According to r2SCAN+rVV10, OsSbTe (P21/c) has a volume of 22 Å³/atom. According to HSE06+D3, Pb₂CdI₆ (P-31m) has a volume of 39 Å³/atom. At the r2SCAN level, pyrite-type MgSe₂ shows a volume of 22 Å³/atom. According to r2SCAN, ScCu3Al2 (P-3m1) has a volume of 14 Å³/atom. According to r2SCAN, C5A3 (Ca₅Al₆O₁₄) has a volume of 13 Å³/atom. Measurements on it find a volume of 12.70 Å³/atom (diffraction). According to r2SCAN, Ni₆Al₂B (Fm-3m) has a volume of 11 Å³/atom. At the r2SCAN level, Sc₂Cu₅Ga₃ (Cmc2₁) shows a volume of 15 Å³/atom. According to r2SCAN, CaPbGeO5 (C2/c) has a volume of 14 Å³/atom. At the r2SCAN level, CsTlCaO₃ (C2/c) shows a volume of 19 Å³/atom. At the r2SCAN level, Ag₂Al₂TeS₃ (C2) shows a volume of 23 Å³/atom. At the HSE06 level, ScMo₂O₆ (P2₁/c) shows a volume of 11 Å³/atom. At the r2SCAN+rVV10 level, SrMg2Bi2 (P-3m1) shows a volume of 32 Å³/atom. At the r2SCAN level, ZrSnO4 (P2/c) shows a volume of 12 Å³/atom. At the r2SCAN level, NaAg₂Zn₃ (P6/mmm) shows a volume of 18 Å³/atom. According to r2SCAN, SrSn₃Se₄ (Cmmm) has a volume of 28 Å³/atom. At the PBEsol level, CaGaGe (P6₃/mmc) shows a volume of 21 Å³/atom. Experiment gives it a volume of 22.31 Å³/atom (diffraction). At the r2SCAN level, BaCaCoN₂ (C2/m) shows a volume of 19 Å³/atom. At the r2SCAN+U level, CaCuF₄ (I4/mcm) shows a volume of 12 Å³/atom. In the lab, CaCuF4 (I4/mcm) shows a volume of 12.43 Å³/atom (diffraction). According to r2SCAN+rVV10, SrP₂ (P2₁/c) has a volume of 24 Å³/atom. At the HSE06 level, defect chalcopyrite ZnIn₂Se₄ shows a volume of 28 Å³/atom. As measured, it has a volume of 26.60 Å³/atom (diffraction). At the HSE06 level, ZnAlPSe (R3m) shows a volume of 22 Å³/atom. At the r2SCAN+rVV10 level, AgCd2AlS4 (I-42m) shows a volume of 23 Å³/atom. At the r2SCAN level, Ge3P4 (P-43m) shows a volume of 20 Å³/atom. At the r2SCAN+rVV10 level, Ac3InS6 (Cmc21) shows a volume of 29 Å³/atom. According to r2SCAN, BaNi₂Si₂ (Cmcm) has a volume of 20 Å³/atom. When it is measured, the volume is 19.70 Å³/atom (diffraction). According to r2SCAN, MgRu4Si3 (Im-3m) has a volume of 13 Å³/atom. According to optB86b-vdW, GeTe2 (R-3m) has a volume of 27 Å³/atom. At the rev-vdW-DF2 level, AuAsS (P2₁/m) shows a volume of 23 Å³/atom. According to r2SCAN, SrTi₂Nb₂O₆ (P4/mmm) has a volume of 12 Å³/atom. According to HSE06, Ba2La3Ti3NbO15 (P3c1) has a volume of 13 Å³/atom. At the r2SCAN level, Ga₂Al₄O₈(O₂) (Pnnm) shows a volume of 12 Å³/atom. At the r2SCAN level, NaGaTe₂ (I-42d) shows a volume of 34 Å³/atom.